First-principles data

With PET-OMAD-S (machine-learned potential), we obtain for rocksalt CaSe a V/N of 25.3 A^3/atom. With GGA-PBEsol, we obtain for Ga2AlP3 (Imm2) a V/N of 20.2 A^3/atom. Experiment gives unstrained Cu (Fm-3m) a volume of 11.81 Å³/atom (diffraction). Calculations on Cu (-0.75% isotropic strain within the (001) plane) with SevenNet-0 (machine-learned potential) yield a V/N of 11.7 A^3/atom. Calculations on ordered Mg0.75Zn0.25O (Pm-3m, no. 221) with PET-OMAD-S (machine-learned potential) yield a V/N of 9.5 A^3/atom. In experiments on unstrained ZrRu (Pm-3m), the volume is 17.21 Å³/atom (diffraction). Calculations on B2 ZrRu (Pm-3m, no. 221) (+1.5% isotropic strain within the (001) plane) with r²SCAN yield a V/N of 17.7 A^3/atom. In experiments on ZnSe (F-43m), the volume is 22.76 Å³/atom (diffraction). With r²SCAN, we obtain for ZnSe (Fm-3m) a V/N of 18.8 A^3/atom. As measured, unstrained NiB (Cmcm) has a volume of 8.02 Å³/atom (diffraction). Calculations on CrB-type NiB (+2% isotropic strain within the (001) plane) with rev-vdW-DF2 yield a V/N of 8.2 A^3/atom. Experimentally, YZn (Pm-3m) has a volume of 22.56 Å³/atom (diffraction). With GGA-PBEsol, we obtain for CsCl-type YZn a V/N of 21.8 A^3/atom. Calculations on ε-FeSi (P213) (at 12 GPa) with LDA yield a V/N of 10.1 A^3/atom. Calculations on TaGa2 (P6/mmm, no. 191) with PET-OMAD-S (machine-learned potential) yield a V/N of 15.7 A^3/atom. With GGA-PBEsol, we obtain for VWN2 (Imm2, no. 44) a V/N of 9.2 A^3/atom. When InN (P63mc) is measured, the volume is 15.39 Å³/atom (diffraction). With GFN1-xTB (tight binding), we obtain for InN a V/N of 17.4 A^3/atom. Calculations on ZnSiN2 (P3m1, no. 156) with GGA-PBE yield a V/N of 10.8 A^3/atom. Calculations on AlB2-type NbB2 (P6/mmm, no. 191) (at 6 GPa) with r²SCAN yield a V/N of 9.1 A^3/atom. With PET-OMat-S (machine-learned potential), we obtain for In2NP (R3m) a V/N of 21.0 A^3/atom. With GGA-PBEsol, we obtain for Li2PdSb (F-43m, no. 216) a V/N of 15.6 A^3/atom. Calculations on TaW (Pm-3m) (1 + 1 superlattice) with LDA yield a V/N of 16.3 A^3/atom. When unstrained Mg2Si (Fm-3m) is measured, the volume is 21.22 Å³/atom (diffraction). Calculations on Mg2Si (Fm-3m) (-0.8% biaxial strain in the (001) plane) with LDA yield a V/N of 20.2 A^3/atom. Calculations on zincblende AlP with GGA-PBE yield a V/N of 20.9 A^3/atom. In the lab, LaAg (Pm-3m) shows a volume of 26.58 Å³/atom (diffraction). With WC, we obtain for CsCl-type LaAg (Pm-3m, no. 221) a V/N of 26.5 A^3/atom. Calculations on LaYRu6B4 (P6/mmm, no. 191) with LDA yield a V/N of 12.8 A^3/atom. When HfIr3 (Pm-3m) is measured, the volume is 15.13 Å³/atom (diffraction). Calculations on L12 HfIr3 with GGA-PBEsol yield a V/N of 15.1 A^3/atom. With LDA, we obtain for MgCN2 (R-3m, no. 166) a V/N of 10.4 A^3/atom. Experimentally, AlAs (F-43m) at ambient pressure has a volume of 22.67 Å³/atom (diffraction). Calculations on zinc-blende AlAs (F-43m) (at 2 GPa) with PET-OMat-S (machine-learned potential) yield a V/N of 22.9 A^3/atom. Measurements on AlSb (F-43m) find a volume of 28.86 Å³/atom (diffraction). With LAK, we obtain for wurtzite AlSb (P63mc, no. 186) a V/N of 30.8 A^3/atom. With GGA-PBEsol, we obtain for TlYTe2 (R-3m, no. 166) a V/N of 32.9 A^3/atom. As measured, LiZn (Fd-3m) has a volume of 15.14 Å³/atom (diffraction). Calculations on B32 LiZn with GGA-PBEsol yield a V/N of 13.9 A^3/atom. Calculations on TiTaW2 (P4/mmm) with PBE+rVV10L yield a V/N of 16.5 A^3/atom. Experimentally, LaP (Fm-3m) at ambient pressure has a volume of 27.18 Å³/atom (diffraction). With GGA-PBEsol, we obtain for B1 LaP (at 4 GPa) a V/N of 25.5 A^3/atom. When NiAl (Pm-3m) is measured, the volume is 11.96 Å³/atom (diffraction). Calculations on B2 NiAl with GGA-PBE yield a V/N of 12.1 A^3/atom. In the lab, TaC (Fm-3m) shows a volume of 11.04 Å³/atom (diffraction). Calculations on rocksalt TaC with GGA-PBE yield a V/N of 11.2 A^3/atom. When CdSe (P63mc) is measured, the volume is 28.05 Å³/atom (diffraction). Calculations on CdSe (Fm-3m, no. 225) with MACE-MPA-0 (machine-learned potential) yield a V/N of 23.7 A^3/atom.